{"formula": "Hg2Zn3TeS2Se2", "sg": "Pm", "xc": "DFT-PBE", "volume [Å³/atom]": 26.0}
{"formula": "monoclinic AlGa3InP4As", "sg": "Cm, No. 8", "xc": "GFN1-xTB (tight binding)", "volume [Å³/atom]": 22.8}
{"formula": "orthorhombic Sn4Sr3BaO12", "sg": "Pmm2, No. 25", "xc": "DFT-PBEsol", "volume [Å³/atom]": 13.5}
{"formula": "cubic Cd4Te3Se", "sg": "P-43m, No. 215", "xc": "PET-MAD-S 1.6+D3(BJ) (machine-learned potential)", "volume [Å³/atom]": 33.0}
{"formula": "Cd2SnO4", "sg": "Pbam", "xc": "PBE+D3", "volume [Å³/atom]": 13.1, "lab value": "volume = 12.51 Å³/atom (diffraction)"}
{"formula": "orthorhombic NbTaV2O8", "sg": "C222, No. 21", "xc": "SevenNet-l3i5 (machine-learned potential)", "volume [Å³/atom]": 12.8}
{"formula": "FeAg", "sg": "P4/mmm", "xc": "EAM (force field)", "volume [Å³/atom]": 15.0}
{"formula": "triclinic Re3Se4Cl", "sg": "P-1, No. 2", "xc": "PBE+D3(BJ)", "volume [Å³/atom]": 21.8}
{"formula": "rhombohedral Zn4HgS5", "sg": "R3m, No. 160", "xc": "Stillinger-Weber (force field)", "volume [Å³/atom]": 20.8}
{"formula": "tetragonal AgTe2Se", "sg": "I4/mmm, No. 139", "xc": "DFT-PBEsol", "volume [Å³/atom]": 24.7}
{"formula": "CrTaO4", "sg": "I41md", "xc": "DFT-PBEsol", "volume [Å³/atom]": 10.7}
{"formula": "orthorhombic IrTiSi2", "sg": "Pmc2_1, No. 26", "xc": "MACE-MPA-0 (machine-learned potential)", "volume [Å³/atom]": 14.0}
{"formula": "monoclinic Tl4O3", "sg": "P2_1/m, No. 11", "xc": "rev-vdW-DF2", "volume [Å³/atom]": 19.9}
{"formula": "delta′-niobium(III) nitride", "sg": "P6_3/mmc, No. 194", "xc": "PET-OMat-S (machine-learned potential)", "volume [Å³/atom]": 11.1, "lab value": "volume = 10.55 Å³/atom (diffraction)"}
{"formula": "monoclinic GaIn4As5", "sg": "Cm, No. 8", "xc": "PET-MAD-S 1.6+D3(BJ) (machine-learned potential)", "volume [Å³/atom]": 26.9}
{"formula": "Ta2VNb3C6", "sg": "C2/m", "xc": "DFT-PBEsol", "volume [Å³/atom]": 10.7}